Calculated properties

Compound, Space group, System, lab value, Functional, Remark, Result
Se5Sn6(010) surface, "C2/m, #12", -, -, r²SCAN+rVV10, perhaps lowered by a distortion, surface energy 0.2 J/m2
BaGa2S6Si, "P1, #1", -, -, "Meep, on r²SCAN+rVV10 with the gap of HSE06", -, wire-grid extinction ratio at 193 nm 34.4 dB; wire-grid transmittance at 193 nm 20 %
La2O5Zr, "Pnma, #62", -, -, r2SCAN, -, volume 16 Å³/atom
Al4O7Pb, "Pmn21, #31", -, -, r2SCAN, -, volume 14 Å³/atom
OSc2Ti6, "P-3m1, #164", -, -, r2SCAN, -, magnetic moment 0.0 μB/atom
C2Hf3O, "Immm, #71", -, -, r2SCAN, -, formation energy -1.7 eV/atom
perovskite MnO3Tb, -, -, -, "r²SCAN with the gap of HSE06, with independent particles", -, film's extinction coefficient k at 193 nm 0.72; film's refractive index n at 193 nm 2.36
InLa2N, "Cmcm, #63", "temperature: 300, mass of: N, mass: 127.6", -, "Boltzmann equation in the hybrid HSE06, with N's mass set to 127.6", "without scattering by electrons; metallic, and in good metals electrons carry most of the heat; the lattice part leaves out scattering by electrons, so may be too high", "mean lattice thermal conductivity at 300 K by the Boltzmann equation in HSE06, with one element's mass changed 2.19 W/(m K); lattice thermal conductivity in its best direction at 300 K by the Boltzmann equation in HSE06, with one element's mass changed 2.80 W/(m K); lattice thermal conductivity in its worst direction at 300 K by the Boltzmann equation in HSE06, with one element's mass changed 1.35 W/(m K); ratio of the best direction's lattice thermal conductivity to the worst's at 300 K by the Boltzmann equation in HSE06, with one element's mass changed 2.08; mean lattice thermal conductivity with one isotope of each element at 300 K by the Boltzmann equation in HSE06, with one element's mass changed 2.19 W/(m K); lattice thermal conductivity along a at 300 K by the Boltzmann equation in HSE06, with one element's mass changed 2.42 W/(m K)"
Li2ZnSiO4, Pmn21, -, -, r²SCAN+U, -, "electronic permittivity 2.86; lowest optical vibration at Γ 112 cm⁻¹; highest vibration at Γ, with the longitudinal shift 993 cm⁻¹; mean frequency of the polar vibrations 353 cm⁻¹"
NdCuOTe, P4/nmm, (001) surface, -, r²SCAN+rVV10, -, surface energy 0.9 J/m2
Cu2Te3Zr, "C2/m, #12", -, -, r²SCAN+rVV10, -, shear modulus 26 GPa; Young's modulus 65 GPa
F5K2NaOTi, "I4, #79", -, -, r2SCAN, -, bulk modulus 50 GPa
HfO4Sn, "P2/c, #13", "temperature: 600, bands: hse06, doping: 19", -, "Boltzmann transport at a constant relaxation time (r²SCAN's bands fitted to HSE06's, with spin-orbit coupling)", -, Seebeck coefficient with 10¹⁹ holes per cm³ at 600 K from the bands alone 634 μV/K; conductivity mass with 10¹⁹ holes per cm³ at 600 K 4.12 mₑ; complexity factor with 10¹⁹ holes per cm³ at 600 K 2.2; peak power factor with holes at 600 K for 10 fs 38.0 μW/(cm K²); peak power factor with holes at 600 K for 10 fs along the best axis 43.3 μW/(cm K²); ratio of the best axis's peak power factor with holes at 600 K to the worst axis's at that doping 1.3
CTi2Tl, "P63/mmc, #194", -, -, "the bands' velocities (r²SCAN, with PBEsol's spin-orbit correction)", -, "plasma energy in r2SCAN, with any correction for spin-orbit coupling 3.46 eV"
CdIn4I6, P4/mnc, -, -, "HSE06 with spin-orbit coupling where it matters, over all directions", -, electron effective mass 0.33 m_e
Li3Mg2Sn3, "C2/m, #12", -, -, r²SCAN+rVV10, -, magnetic moment 0.0 μB/atom
Zn2SnS4, I-4, -, -, r²SCANh, -, "electronic permittivity 5.38; lowest optical vibration at Γ 96 cm⁻¹; highest vibration at Γ, with the longitudinal shift 383 cm⁻¹"
AgInMgTe3, "Cm, #8", -, -, "r²SCAN+rVV10, without spin-orbit coupling, over all directions", -, electron effective mass 0.14 m_e
C15 HfNi2, -, -, volume 13.72 Å³/atom (diffraction), r2SCAN, -, volume 13 Å³/atom
O2Sc2Se, "P-3m1, #164", -, -, HSE06, -, calculated least direct gap 2.92 eV
As4AuSn5(112) surface, "I4/mmm, #139", -, -, r2SCAN, -, surface energy 0.4 J/m2
Tb5Te7, "C2/m, #12", -, -, r²SCAN+rVV10, 4f levels left out, calculated band gap 0.0 eV
Mg2HgS3, Fdd2, -, -, r²SCAN+rVV10, -, lattice thermal conductivity in its best direction at 300 K by the Boltzmann equation in r2SCAN 1.70 W/(m K)
Mg2SbN3, C2/m, "temperature: 600, bands: hse06, carriers: holes, doping: 19", -, "strained cells' levels (r²SCAN, without spin-orbit coupling)", -, holes' deformation potential 3.2 eV